crystal	space group	case	functional	remark	result	expt.
triclinic Cu<sub>5</sub>Sc<sub>3</sub>In<sub>2</sub>O<sub>10</sub>	P-1, #2	-	r²SCAN	-	mass density 5.32 g/cc; E<sub>compound</sub> − E<sub>competing</sub> phases 36 meV/atom; cohesion energy 5.29 eV per atom	-
rhombohedral YNb<sub>3</sub>O<sub>6</sub>	R-3c, #167	-	r²SCAN	-	mass density 6.03 g/cc; cohesion energy 7.02 eV per atom	-
trigonal Ga<sub>2</sub>GeTe<sub>2</sub>	P3m1, #156	-	r2SCAN+rVV10	-	mass density 5.39 g/cc; E<sub>compound</sub> − E<sub>competing</sub> phases 2 meV/atom; cohesion energy 3.36 eV per atom	-
D022 VAl<sub>3</sub>	-	-	r²SCAN	-	total magnetic moment per atom 0.00 μB/atom	-
triclinic Lu<sub>2</sub>SCl<sub>4</sub>	P-1, #2	-	an estimate of Ce³⁺'s light (r2SCAN+U ΔSCF and a learned potential's force constants)	-	estimated ΔE<sub>Stokes</sub>(Ce³⁺) 0.28 eV; predicted full width at half maximum of each of the two Ce³⁺ emission sub-bands at 300 K 205 meV	-
tetragonal Ca<sub>8</sub>As<sub>2</sub>S<sub>5</sub>(100)	I4/mmm, #139	-	r²SCAN	-	surface energy σ 0.93 J m⁻²	-
SrSc2HfZrN5	Cm	-	a learned potential, on a structure that the potential relaxed and DFT didn't	-	V<sub>MLIP</sub> (MLIP-relaxed geometry, not DFT-relaxed) 12.55 Å^3/atom; E<sub>f</sub> (MLIP energy and geometry, not DFT-relaxed) -1.772 eV per atom; MLIP energy above competing phases (MLIP-relaxed structure, no DFT relaxation) 97 meV/atom	-
trigonal MgAl<sub>2</sub>Te<sub>2</sub>S<sub>2</sub>	P-3m1, #164	-	r2SCAN+rVV10	-	bulk modulus B<sub>0</sub> 32 GPa	-
monoclinic Ca<sub>3</sub>Y<sub>2</sub>Te<sub>6</sub>	C2/m, #12	-	r2SCAN+rVV10	-	bulk modulus B<sub>0</sub> 38 GPa	-
orthorhombic Ni<sub>2</sub>Pt<sub>9</sub>CuZn<sub>3</sub>Al(101)	Pmmm, #47	-	RPBE	on the NiPt5ZnAl side of (101), O next to Al, H to Pt	DFT-RPBE H<sub>2</sub>O dissociation barrier starting from the gas-phase molecule 0.25 eV; dissociation barrier of adsorbed H<sub>2</sub>O (RPBE) 0.51 eV; RPBE transition-state energy for H<sub>2</sub>O dissociation 0.25 eV; E<sub>ads</sub>(dissociated H<sub>2</sub>O, adjacent fragments, RPBE) -0.30 eV	-
Sr7HgSc16Se32	#8	-	HSEsol	-	cell volume per atom 26.4 Å^3/atom	-
Y7Cu16TcO32	C2	-	r2SCAN+U	-	formation energy -1.83 eV per atom	-
Sr7O(AsO4)4	R-3m	(02-21) surface	r²SCAN	may be polar	surface energy σ 0.69 J m⁻²	-
AuInSe2	R-3m	-	HSE	-	formation energy -0.42 eV per atom	-
monoclinic GaGe<sub>2</sub>Si<sub>15</sub>Te<sub>2</sub>	C2/m, #12	-	r2SCAN+D4	-	energy cost of exfoliation per unit area (ΔE<sub>exf</sub>) 15.3 meV/Å^2	-
tetragonal Hf<sub>2</sub>CoBi	P4/nmm, #129	-	r²SCAN	-	cell volume per atom 21.8 Å^3/atom	-
rhombohedral Pt<sub>2</sub>SbP<sub>7</sub>F<sub>24</sub>	R3m, #160	-	HSE06+D3	-	formation energy -2.35 eV per atom	-
Cu7Zr16N16Se12	Pm	-	r²SCAN	-	G-modulus 62 GPa; modulus of elasticity 161 GPa	-
trigonal Nb<sub>2</sub>Re	P-3m1, #164	-	r²SCAN	-	mass density 12.38 g/cc; E<sub>compound</sub> − E<sub>competing</sub> phases 45 meV/atom; cohesion energy 6.98 eV per atom; DOS at the Fermi level 0.48 per eV per atom	-
tetragonal AgScHfSe<sub>4</sub>(001)	P4<sub>1</sub>22, #91	-	r²SCAN	-	surface energy σ 0.52 J m⁻²	-
monoclinic SrIr<sub>2</sub>BeB	C2/c, #15	-	r²SCAN	-	mass density 10.08 g/cc; E<sub>compound</sub> − E<sub>competing</sub> phases 25 meV/atom; cohesion energy 5.80 eV per atom; DOS at the Fermi level 0.24 per eV per atom	-
monoclinic Li<sub>3</sub>Zn<sub>4</sub>GaAl<sub>2</sub>Si<sub>10</sub>S<sub>10</sub>	Cm, #8	-	r2SCAN+rVV10	-	mass density 2.82 g/cc; E<sub>compound</sub> − E<sub>competing</sub> phases 23 meV/atom; cohesion energy 4.16 eV per atom	-
RhAl2	I4/mmm	-	GGA-PBEsol	-	cell volume per atom 13.9 Å^3/atom	-
NaCl-type RbI	-	-	r2SCAN+rVV10	-	bulk modulus B<sub>0</sub> 13 GPa	bulk modulus = 13.1 GPa (4.2 K)
orthorhombic NaAuIn<sub>3</sub>Bi	Cmcm, #63	-	r²SCAN	-	G-modulus 8 GPa; modulus of elasticity 23 GPa	-
Pb3O2(OH)2	R3c	(11-20) surface	band alignment (HSE06, as a correction to r2SCAN+rVV10)	-	HSE06 min(CBO, VBO) vs. GaAs 0.06 eV; HSE06 valence band offset (hole barrier) from GaAs at the most stable surface 0.06 eV; electron injection barrier from GaAs at the most stable face (HSE06) 1.45 eV	-
trigonal Sr<sub>3</sub>ZrSi<sub>2</sub>O<sub>9</sub>	P-3m1, #164	-	r²SCAN	-	mass density 5.53 g/cc; E<sub>compound</sub> − E<sub>competing</sub> phases 159 meV/atom; cohesion energy 6.29 eV per atom	-
hexagonal LiYMgTe<sub>3</sub>	P6<sub>3</sub>22, #182	-	r2SCAN+rVV10	-	mass density 5.02 g/cc; E<sub>compound</sub> − E<sub>competing</sub> phases 37 meV/atom; cohesion energy 3.88 eV per atom	-
tetragonal Ag<sub>2</sub>MgGeSe<sub>4</sub>	I-4, #82	-	r2SCAN+rVV10	-	cell volume per atom 25.4 Å^3/atom	-
CeMnSi	P4/nmm	-	r²SCAN	-	G-modulus 48 GPa; modulus of elasticity 115 GPa	-
tetragonal Ba<sub>4</sub>P<sub>2</sub>S	I-42d, #122	-	r2SCAN+rVV10	-	G-modulus 22 GPa; modulus of elasticity 55 GPa	-
orthorhombic Cu<sub>2</sub>AlTe<sub>3</sub>	Imm2, #44	-	r²SCAN	-	cell volume per atom 26.6 Å^3/atom	-